Simulation summary

When C6H15N3O7 (P21) (at 1.5 GPa) is calculated with HSE06+D3(BJ), the wavenumber of the lowest-lying optical phonon at the Brillouin zone centre (negative if imaginary) is 43.30 1/cm.
When ZrRuOsAl (F-43m) is calculated with r2SCAN meta-GGA, the formation enthalpy is -0.64 eV per atom.
We ran MACE-MPA-0+D3(BJ) (machine-learned potential) on Sc2LiAgS4 (Ima2) (remark: without LO-TO splitting) and found that its ω_max(Γ) is 398 1/cm.
We ran MACE-MPA-0 (machine-learned potential) on Ta4TiCrFe2 (P4/mmm) and found that its B_0 is 226 GPa.
When LiAgIn2Se4 (I-4) is calculated with HISS, the B_0 is 42 GPa.
We ran r2SCAN+D3(BJ) on C3H7NO2S (P212121) (remark: doubtful) and found that its harmonic mean of the directional hole effective masses is 9.131 m_e.
We ran MN12-L on Mg2ZnBN3 (P63/mmc) (-2.25% biaxial strain in the (0001) plane) and found that its calculated band-gap energy is 0.98 eV.
When Cr3Se4 (P-1) (+3% biaxial strain in the (001) plane, other dimensions held) is calculated with DFT (PBEsol), the average nearest-neighbor distance is 2.506 angstrom, the d_min(Cr–first shell) is 2.474 angstrom and the d_max from Cr to its first coordination shell is 2.642 angstrom.
We ran DFT (PBEsol) on VFe2Pt2 (C2/m) (-2% uniaxial strain along [010]) (remark: doubtful) and found that its electronic density of states near the Fermi level (within about 0.2 eV) is 1.019 states/eV per atom, its spin polarization near the Fermi level is -29.73 %, its largest on-site spin moment is 2.519 Bohr magnetons, its E(ε) − E(0) is 2.197 meV/atom and its uniaxial stress (tension positive) is -2.619 GPa.
We ran optB86b-vdW on HfV3Pb2C2 (P3m1) and found that its electronic density of states near the Fermi level (within about 0.2 eV) is 0.600 states/eV per atom.
When Ti5Cr (Cmmm) is calculated with LAK (remark: doubtful: it includes the strain energy of another functional's geometry), the formation enthalpy is 0.15 eV per atom.
Experiment gives unstrained Ni3Fe (phase not stated) an ordered moment of 2.91 μB (for Fe). When Ni3Fe (I4/mmm) (on the lattice of Ni3Sn) is calculated with DFT-LDA, the electronic density of states near the Fermi level (within about 0.2 eV) is 1.182 states/eV per atom, the average Fermi velocity is 2.190 10⁵ m/s, the spin polarization near the Fermi level is -68.28 % and the largest on-site spin moment is 2.867 Bohr magnetons.
When Pb2Cd4Se3Te3 (Cm) (at 4.5 GPa) is calculated with GW (G0W0 from r2SCAN), the calculated band-gap energy is 1.21 eV.
In experiments on unstrained PtAl (cubic chiral B20 (FeSi type), P213), the band gap is 0 eV (metallic, no gap). We ran HSE06 hybrid DFT on B20 PtAl (P213) (-2.4% uniaxial strain along [001], other dimensions held) and found that its calculated band-gap energy is 0.00 eV.
When PtCo3B2 (Fmm2) is calculated with r2SCAN meta-GGA, the electronic density of states near the Fermi level (within about 0.2 eV) is 0.639 states/eV per atom, the spin polarization near the Fermi level is -59.59 % and the largest on-site spin moment is 1.484 Bohr magnetons.
When Y2WO6 (C2/m) is calculated with mBJ (remark: doubtful), the harmonic mean of the directional hole effective masses is 2.992 m_e.
We ran HSE12 on RbTlIn2ICl3 (Pm) and found that its calculated minimum direct band gap is 2.977 eV.
When Ga4BPAs4 (Imm2) (+1% biaxial strain in the (100) plane) is calculated with DFT (PBEsol), the E(ε) − E(0) is 2.219 meV/atom and the average of the two in-plane principal stresses (tension taken as positive) is 1.755 GPa.
When CaCu2ZrS4 (I222) (at 3 GPa) is calculated with DFT (PBEsol), the volume per atom is 18.5 Å³ per atom.
When Y2Ru2O7 (Fd-3m) (-0.5% uniaxial strain along [001]) is calculated with r2SCAN meta-GGA, the magnetization M is 0.36 μ_B/atom.
We ran DFT (PBEsol) on ScMn2Zn4 (I4/mmm) (remark: not the ground state) and found that its wavenumber of the lowest-lying optical phonon at the Brillouin zone centre (negative if imaginary) is 118.9 1/cm.
When YUO4 (I41/amd) is calculated with r2SCAN meta-GGA, the volume per atom is 12.6 Å³ per atom.
When full-Heusler FeCo2Ga (+1.6% biaxial strain in the (001) plane) is calculated with DFT (PBEsol), the electronic density of states near the Fermi level (within about 0.2 eV) is 0.300 states/eV per atom, the average Fermi velocity is 5.677 10⁵ m/s, the spin polarization near the Fermi level is 45.68 %, the largest on-site spin moment is 2.731 Bohr magnetons, the E(ε) − E(0) is 4.000 meV/atom and the average of the two in-plane principal stresses (tension taken as positive) is 3.781 GPa.
We ran vdW-DF2 on HgCu4S5 (I-4) and found that its electronic density of states near the Fermi level (within about 0.2 eV) is 0.749 states/eV per atom.